DFT results

| compound | symmetry | system | method | remark | result | measured |
|---|---|---|---|---|---|---|
| Al3P2As | I-4m2 | - | DFT-r2SCAN | - | lattice constant a 3.917 Å; lattice constant c 16.61 Å; density 2.838 g/cm³; mean distance to the nearest neighbour 2.389 Å; shortest distance from Al to its first shell of neighbours 2.380 Å; longest distance from Al to its first shell of neighbours 2.436 Å | - |
| D022 tantalum trialuminide | I4/mmm | - | DFT-r2SCAN | - | lattice constant a 3.836 Å; lattice constant c 8.505 Å; density 6.951 g/cm³; mean distance to the nearest neighbour 2.712 Å | a = 3.842, c = 8.553 Å (diffraction), density 7.02 g/cm³ (given as specific gravity) |
| ZnBeTe2 | Pmn2_1 | uniaxial [001] strain of +2.4% | DFT-r2SCAN | - | lattice constant a 4.124 Å; lattice constant b 8.278 Å; lattice constant c 6.024 Å; density 5.323 g/cm³; mean distance to the nearest neighbour 2.501 Å; shortest distance from Be to its first shell of neighbours 2.452 Å | - |
| BiSBr | P21/m | - | HSE06+D3 | - | lattice constant a 6.188 Å; lattice constant b 4.093 Å; lattice constant c 7.374 Å; density 5.708 g/cm³; mean distance to the nearest neighbour 2.746 Å; β of the conventional cell 90.92 ° | BiSBr (Pnma): density 6.83 g/cm³ (298 K, X-ray) |
| AgNO3 | R3c | - | DFT-PBEsol | - | lattice constant a 5.096 Å; lattice constant c 17.09 Å; density 4.404 g/cm³; mean distance to the nearest neighbour 1.492 Å | a = 5.16, c = 16.58 Å (diffraction structure determination); AgNO3 (Pbca): density 4.352 g/cm³ (given as specific gravity) |
| AlFeLa2O6 | I4/m | biaxially strained by -1.5% in the (001) plane | DFT-HSE06 | not the ground state | lattice constant a 5.349 Å; lattice constant c 7.851 Å; density 6.752 g/cm³; mean distance to the nearest neighbour 2.016 Å; shortest distance from Fe to its first shell of neighbours 1.975 Å; longest distance from Fe to its first shell of neighbours 2.012 Å | - |
| ZnSn3O4 | Amm2 | - | HSE06+D3 | - | lattice constant a 3.880 Å; lattice constant b 7.419 Å; lattice constant c 9.671 Å; density 5.791 g/cm³; mean distance to the nearest neighbour 2.092 Å; shortest distance from Zn to its first shell of neighbours 1.988 Å | - |
| SnAg2CuTe4 | I-42m | - | DFT-r2SCAN | - | lattice constant a 6.146 Å; lattice constant c 13.08 Å; density 6.105 g/cm³; mean distance to the nearest neighbour 2.645 Å | - |
| NiRuSc2 | P4/mmm | P = 10 GPa | DFT-r2SCAN | - | lattice constant a 3.134 Å; lattice constant c 6.084 Å; density 6.940 g/cm³; mean distance to the nearest neighbour 2.687 Å; shortest distance from Ni to its first shell of neighbours 2.686 Å; longest distance from Ni to its first shell of neighbours 2.686 Å | - |
| aluminum monotelluride | R3m | P = 2 GPa | r2SCAN+D3(BJ) | - | lattice constant a 4.022 Å; lattice constant c 25.00 Å; density 4.396 g/cm³; mean distance to the nearest neighbour 2.588 Å; shortest distance from Al to its first shell of neighbours 2.529 Å; longest distance from Al to its first shell of neighbours 2.647 Å | - |
| GaB2P2Sb | P3m1 | - | DFT-r2SCAN | - | lattice constant a 3.600 Å; lattice constant c 8.908 Å; density 4.568 g/cm³; mean distance to the nearest neighbour 2.121 Å; shortest distance from Ga to its first shell of neighbours 2.271 Å; longest distance from Ga to its first shell of neighbours 2.348 Å | - |
| YRbS2 | P6_3/mmc | - | DFT-HSE06 | - | lattice constant a 4.060 Å; lattice constant c 15.31 Å; density 3.624 g/cm³; mean distance to the nearest neighbour 2.906 Å; shortest distance from S to its first shell of neighbours 2.766 Å; longest distance from S to its first shell of neighbours 2.766 Å | - |
| AlPdRhZr | I-4m2 | - | DFT-r2SCAN | - | lattice constant a 4.174 Å; lattice constant c 7.335 Å; density 8.511 g/cm³; mean distance to the nearest neighbour 2.778 Å | - |
| V5Ru | Cmmm | -1.5% biaxial strain in the (100) plane | DFT-r2SCAN | - | lattice constant a 4.306 Å; lattice constant b 8.811 Å; lattice constant c 4.104 Å; density 7.588 g/cm³; mean distance to the nearest neighbour 2.519 Å; shortest distance from V to its first shell of neighbours 2.507 Å | - |
| CdGa4P4Se | R3m | -0.5% uniaxial strain along [0001] | DFT-r2SCAN | - | lattice constant a 3.910 Å; lattice constant c 48.91 Å; density 4.572 g/cm³; mean distance to the nearest neighbour 2.386 Å; shortest distance from P to its first shell of neighbours 2.368 Å; longest distance from P to its first shell of neighbours 2.485 Å | - |
| silicon carbide | Ama2 | - | DFT-r2SCAN | - | lattice constant a 2.986 Å; lattice constant b 9.048 Å; lattice constant c 6.649 Å; density 2.965 g/cm³; mean distance to the nearest neighbour 1.740 Å; mean distance from Si to its nearest neighbour 1.869 Å | SiC (phase not stated): density 3.2 g/cm³ (fibre) |
| CsClF2 | Pnnm | - | DFT-r2SCAN | - | lattice constant a 5.544 Å; lattice constant b 7.644 Å; lattice constant c 4.983 Å; density 3.245 g/cm³; mean distance to the nearest neighbour 2.160 Å; mean distance from Cl to its 2 nearest neighbours 1.870 Å | - |
| Ag2CdSe4 | I41/a | at 4 GPa | DFT-r2SCAN | doubtful: the cell's symmetry or starting geometry may have kept it from a lower structure | lattice constant a 6.871 Å; lattice constant c 12.86 Å; density 7.048 g/cm³; mean distance to the nearest neighbour 2.525 Å; shortest distance from Ag to its first shell of neighbours 2.482 Å; longest distance from Ag to its first shell of neighbours 2.509 Å | - |
| CuAg2SiTe4 | I-42m | uniaxial [001] strain of +2% | DFT-r2SCAN | - | lattice constant a 5.886 Å; lattice constant c 13.29 Å; density 5.900 g/cm³; mean distance to the nearest neighbour 2.610 Å; shortest distance from Si to its first shell of neighbours 2.555 Å; longest distance from Si to its first shell of neighbours 2.555 Å | - |
| hafnia | Pca2_1 | uniaxial [010] strain of -2% | DFT-r2SCAN | - | lattice constant a 5.256 Å; lattice constant b 4.908 Å; lattice constant c 5.061 Å; density 10.71 g/cm³; mean distance to the nearest neighbour 2.041 Å; shortest distance from Hf to its first shell of neighbours 2.011 Å | unstrained HfO2 (phase not stated): density 10 g/cm³ |
| AgNCO | P21/m | - | rVV10 | - | lattice constant a 3.317 Å; lattice constant b 6.418 Å; lattice constant c 5.655 Å; density 4.135 g/cm³; mean distance to the nearest neighbour 1.432 Å; β of the conventional cell 90.70 ° | a = 5.474, b = 6.378, c = 3.417 Å (neutron powder diffraction, on the paper's own axes), density 4 g/cm³ (293 K) |
| SnSi3CGe3 | R3m | - | DFT-r2SCAN | - | lattice constant a 3.831 Å; lattice constant c 37.63 Å; density 4.508 g/cm³; mean distance to the nearest neighbour 2.241 Å | - |
| ordered CdGeP1.5Sb0.5 | C2 | - | DFT-r2SCAN | - | lattice constant a 12.54 Å; lattice constant b 5.875 Å; lattice constant c 5.973 Å; density 4.957 g/cm³; mean distance to the nearest neighbour 2.432 Å; β of the conventional cell 117.1 ° | - |
| cotunnite-type calcium fluoride | - | - | DFT-HSE06 | - | lattice constant a 5.961 Å; lattice constant b 3.608 Å; lattice constant c 7.015 Å; density 3.438 g/cm³; mean distance to the nearest neighbour 2.317 Å | a = 6.018, b = 3.614, c = 7.023 Å (single crystal, single-crystal X-ray diffraction, on the paper's own axes); CaF2 (cubic, Fm-3m): density 3.18 g/cm³ (293 K) |
| LaYCu2O4 | P-3m1 | - | DFT-HSE06 | - | lattice constant a 3.679 Å; lattice constant c 11.41 Å; density 5.199 g/cm³; mean distance to the nearest neighbour 1.955 Å | - |
| ordered Mg0.5Zn0.5Se | P3m1 | - | DFT-r2SCAN | - | lattice constant a 4.101 Å; lattice constant c 6.722 Å; density 4.201 g/cm³; mean distance to the nearest neighbour 2.485 Å; shortest distance from Se to its first shell of neighbours 2.457 Å; longest distance from Se to its first shell of neighbours 2.583 Å | - |
| GaZnPO | Pca2_1 | - | DFT-r2SCAN | - | lattice constant a 6.087 Å; lattice constant b 7.009 Å; lattice constant c 5.859 Å; density 4.839 g/cm³; mean distance to the nearest neighbour 2.060 Å; mean distance from Ga to its nearest neighbour 1.932 Å | - |
| Al2Zn3Te6 | R3 | - | DFT-r2SCAN | - | lattice constant a 7.426 Å; lattice constant c 21.01 Å; density 5.043 g/cm³; mean distance to the nearest neighbour 2.617 Å | - |
| AlIrMnTa | F-43m | uniaxial [111] strain of +0.75% | DFT-HSE06 | - | lattice constant a 6.080 Å; density 13.45 g/cm³; mean distance to the nearest neighbour 2.627 Å; shortest distance from Ir to its first shell of neighbours 2.627 Å; longest distance from Ir to its first shell of neighbours 2.649 Å; mean transverse strain -0.166 % | - |
| NbSn2S3Se3 | P3m1 | P = 2 GPa | r2SCAN+D3(BJ) | - | lattice constant a 3.618 Å; lattice constant c 17.52 Å; density 5.549 g/cm³; mean distance to the nearest neighbour 2.584 Å; mean distance from the Nb site to its 6 nearest neighbours 2.569 Å | - |
| AlZn2MgCa | I-4m2 | biaxially strained by +1.5% in the (001) plane | DFT-r2SCAN | - | lattice constant a 4.347 Å; lattice constant c 11.07 Å; density 3.527 g/cm³; mean distance to the nearest neighbour 2.705 Å; shortest distance from Zn to its first shell of neighbours 2.443 Å; longest distance from Zn to its first shell of neighbours 2.667 Å | - |
| ZrPd2Au | I4/mmm | - | DFT-r2SCAN | - | lattice constant a 4.062 Å; lattice constant c 8.103 Å; density 12.45 g/cm³; mean distance to the nearest neighbour 2.869 Å | - |